DFT results

Q: What does hybrid DFT (HSE06) give for neutral V_Ge in monoclinic dibarium germanate [P21/m, monoclinic] (28-atom host supercell)?
A: The calculated widest gap near the Fermi level is 4.182 eV and the calculated gap between filled and empty levels is 4.182 eV.

Task: estimate the GW (G0W0@r2SCAN) result for Bi_Sn in monoclinic Au2 Cs2 S4 Sn1 [C2/c, monoclinic] (substitution level 1/4).
Answer: calculated widest gap near the Fermi level 1.425 eV and calculated gap between filled and empty levels 1.191 eV

Task: estimate the DD-r2SCANH result for neutral Ga_Al (next to 2 P and 2 Sb) in orthorhombic Al2 Ga3 P4 Sb1 [Imm2, orthorhombic] (50-atom host supercell).
Answer: calculated widest gap near the Fermi level 1.625 eV and calculated gap between filled and empty levels 1.625 eV

Task: estimate the r2SCAN+rVV10 result for neutral B_Be in trigonal B2 Ba1 Be2 F2 O6 Zn1 [P-3, trigonal] (42-atom host supercell).
Answer: calculated widest gap near the Fermi level 5.713 eV and calculated gap between filled and empty levels 0.000 eV

Q: What does hybrid DFT (HSE06) give for Cu_Pd in monoclinic O5 Pd1 Se2 [C2/c, monoclinic] (substitution level 1/4)?
A: The calculated widest gap near the Fermi level is 2.937 eV, the calculated gap between filled and empty levels is 2.937 eV, the net spin moment of the cell is 1 μB and the largest spin moment on one atom is 0.730 μB.

Task: estimate the DFT (PBEsol) result for Sr_Na in tetragonal B1 Na1 O4 Ti1 [I-4, tetragonal] (substitution level 1/5).
Answer: calculated widest gap near the Fermi level 4.081 eV and calculated gap between filled and empty levels 0.000 eV

Q: What does r2SCAN+rVV10 give for neutral As_i in monoclinic As1 Ga5 In1 P5 [Cm, monoclinic] (36-atom host supercell)?
A: The calculated widest gap near the Fermi level is 0.527 eV and the calculated gap between filled and empty levels is 0.000 eV.

Task: estimate the BLYP result for Re_Y in fergusonite yttrium orthoniobate (substitution level 1/8).
Answer: calculated widest gap near the Fermi level 2.015 eV and calculated gap between filled and empty levels 0.053 eV
In the lab, undoped YNbO4 (monoclinic fergusonite, C2/c) shows a band gap of 4.55 eV (powder, UV-vis diffuse reflectance).

Task: estimate the AM05 result for Zn_Al (site 2 of 4) in tetragonal Al7 As5 P2 [I-4m2, tetragonal] (substitution level 1/14).
Answer: calculated widest gap near the Fermi level 1.195 eV and calculated gap between filled and empty levels 0.000 eV

Q: What does hybrid DFT (HSE06) give for neutral V_Pb in monoclinic Ba1 Br2 Hg1 O2 Pb1 [Cm, monoclinic] (28-atom host supercell)?
A: The calculated widest gap near the Fermi level is 2.470 eV and the calculated gap between filled and empty levels is 1.471 eV.

Q: What does hybrid DFT (HSE06) give for a neutral S vacancy (next to 2 Cd and 2 Zn) in CdZn3S2Te2 [Pm] (32-atom cell)?
A: The calculated widest gap near the Fermi level is 1.524 eV and the calculated gap between filled and empty levels is 1.524 eV.

Task: estimate the DFT (PBEsol) result for O_Ge in pyrite-type GeN2 [Pa-3, cubic] (substitution level 1/16).
Answer: calculated widest gap near the Fermi level 1.447 eV and calculated gap between filled and empty levels 0.364 eV

Q: What does BEEF-vdW give for a nanosheet of As1 P5?
A: The calculated widest gap near the Fermi level is 1.048 eV and the calculated gap between filled and empty levels is 1.048 eV.

Q: What does WC give for B_Al (site 3 of 5) in monoclinic Al5 Ga2 In1 P8 [Pm, monoclinic] (substitution level 1/10)?
A: The calculated widest gap near the Fermi level is 1.188 eV and the calculated gap between filled and empty levels is 1.188 eV.

Task: estimate the DD-r2SCANH result for Cl_Br (site 2 of 2) in orthorhombic Br4 Cs5 H1 [Fmmm, orthorhombic] (substitution level 1/12) (remark: doubtful: the cells may differ in a second way, such as a distortion that only some of them made, so their differences needn't come from the stated change).
Answer: calculated widest gap near the Fermi level 5.388 eV and calculated gap between filled and empty levels 5.388 eV

Task: estimate the hybrid DFT (HSE06) result for Te substituting for S (site 1 of 4) in Hg3Zn3S4Se2 [Pmm2] (1 in 8).
Answer: calculated widest gap near the Fermi level 0.963 eV and calculated gap between filled and empty levels 0.963 eV

Q: What does hybrid DFT (HSE06) give for Pt_Si in sinoite (disilicon dinitride oxide) (substitution level 1/16)?
A: The calculated widest gap near the Fermi level is 2.567 eV and the calculated gap between filled and empty levels is 2.021 eV.

Q: What does CAM-B3LYP give for N_O (next to 2 Fe and 2 Ti) in triclinic ferrous dititanate [P-1, triclinic] (substitution level 1/20) (remark: doubtful)?
A: The calculated widest gap near the Fermi level is 3.863 eV.

Q: What does DFT (r2SCAN) give for Mn_Ag in orthorhombic Ag1 As1 K2 [Cmcm, orthorhombic] (25% Mn doping)?
A: The calculated widest gap near the Fermi level is 0.514 eV and the calculated gap between filled and empty levels is 0.391 eV.

Q: What does hybrid DFT (HSE06) give for Pt_Ni in rhombohedral F6 Hg1 Ni1 [R-3, rhombohedral] (substitution level 1/4)?
A: The calculated widest gap near the Fermi level is 2.257 eV and the calculated gap between filled and empty levels is 2.257 eV.

Task: estimate the LAK result for a neutral Se vacancy (next to 3 Hf) in a sheet of Hf2ZrSe6 (27-atom cell).
Answer: calculated widest gap near the Fermi level 1.413 eV and calculated gap between filled and empty levels 0.000 eV

Task: estimate the hybrid DFT (HSE06) result for a nanosheet of S10 Sn4 Zr1.
Answer: calculated widest gap near the Fermi level 1.829 eV and calculated gap between filled and empty levels 1.829 eV

Task: estimate the hybrid DFT (HSE06) result for Sc_Ca in monoclinic Ca1 Se3 Sn2 [C2/m, monoclinic] (substitution level 1/5).
Answer: calculated widest gap near the Fermi level 0.835 eV and calculated gap between filled and empty levels 0.000 eV

Q: What does HISS give for neutral V_O (site 3 of 4) in monoclinic Fe1 Li1 O4 Si1 [Pc, monoclinic] (28-atom host supercell) (remark: doubtful)?
A: The calculated widest gap near the Fermi level is 2.347 eV.

Task: estimate the r2SCAN+D3(BJ)-ATM result for Te_P (site 2 of 6) in triclinic B2 Ga2 P3 Sb1 [P1, triclinic] (substitution level 1/12).
Answer: calculated widest gap near the Fermi level 0.644 eV and calculated gap between filled and empty levels 0.000 eV

Task: estimate the DFT (r2SCAN) result for trigonal Al1 C1 N1 Si1 [P3m1, trigonal].
Answer: calculated widest gap near the Fermi level 3.881 eV and calculated gap between filled and empty levels 3.881 eV

Task: estimate the B3PW91 result for orthorhombic Ag2 Hg1 S2 Se2 Si1 [Fmm2, orthorhombic].
Answer: calculated widest gap near the Fermi level 1.375 eV and calculated gap between filled and empty levels 1.375 eV

Q: What does GAM give for Sr substituting for Rb in Rb2TeO2F4 [I4/m] (1 in 8)?
A: The calculated widest gap near the Fermi level is 2.895 eV and the calculated gap between filled and empty levels is 0.000 eV.

Q: What does TM give for a neutral Cu interstitial in InGa6P2As5 [Imm2] (28-atom cell)?
A: The calculated widest gap near the Fermi level is 0.516 eV and the calculated gap between filled and empty levels is 0.000 eV.

Q: What does hybrid DFT (HSE06) give for In3AlP2As2 [Amm2]?
A: The calculated widest gap near the Fermi level is 1.358 eV and the calculated gap between filled and empty levels is 1.358 eV.

Task: estimate the mTASK result for MgSiO3 post-perovskite [Cmcm].
Answer: calculated widest gap near the Fermi level 7.866 eV and calculated gap between filled and empty levels 7.866 eV
As measured, MgSiO3 (enstatite, Pbca) has a band gap of 8.8 eV (300 K, normal-incidence specular reflectance).

Task: estimate the evGW0@r2SCAN result for RuCd2C6N6 [P-31m].
Answer: calculated widest gap near the Fermi level 4.529 eV and calculated gap between filled and empty levels 4.529 eV